Computed values

Formula  Space group  System  Theory  Calculated largest eigenvalue gap in the neighborhood of the Fermi level [eV]  Calculated E_LUMO − E_HOMO [eV]  measured
ordered KTa0.5Nb0.5O3  P4/mmm  -  HSE06  3.068  3.068  KTa0.5Nb0.5O3 (alloy): band gap 3.6 eV
GeSi2N4  I-42d  -  HSE06@PBE  4.610  4.610  -
ordered CdS0.5Se0.5  P-4m2  point defect P(S), doped at 1 in 8, biaxially strained by +3% in the (001) plane  PBEsol  0.373  0.000  -
MnS  R-3m  Cu substituting for Mn, 1 in 14  r²SCAN+rVV10  1.242  0.000  -
HgTe  P3221  -  HSE06@PBE  1.083  1.083  HgTe (zincblende, F-43m): band gap 0.0 eV (298 K, zero-gap, direct)
ordered Ga1.5Al0.5O3  R3  point defect Zn(Ga) (site 1 of 3), site fraction 1/12  r2SCAN  3.875  0.000  Ga1.5Al0.5O3 (alloy, monoclinic beta, C2/m): band gap 5.15 eV (film, XPS energy loss onset)
GeSi3O8  Cmmm  -  r2SCAN  4.851  4.851  -
ordered Mg0.5Zn0.5Se  P3m1  point defect Se(Zn)^{×}, 36-atom supercell  HSE06@PBE  1.881  1.881  -